ScSi2 (P6/mmm): theory against experiment

Volume. In the lab it is 14.97 Å³/atom (diffraction) and 15.02 Å³/atom (diffraction). Calculations give 16.86 Å³/atom with MACE-MPA-0 (machine-learned potential), 17.07 Å³/atom with PET-OMat-S (machine-learned potential), 16.76 Å³/atom with r2SCAN-L, 16.8 Å³/atom with HSE, 16.51 Å³/atom with PBEsol+U, 16.04 Å³/atom with LDA, 16.48 Å³/atom with GGA-PBEsol and 16.86 Å³/atom with r²SCAN.

Lattice constant a. Measurements give 3.66 Å (diffraction). Calculations give 4.004 Å with GGA-PBEsol and 3.996 Å with r²SCAN.

Lattice constant c. Experiment gives 3.87 Å (diffraction) and 3.879 Å (diffraction). Calculations give 3.56 Å with GGA-PBEsol and 3.648 Å with r²SCAN.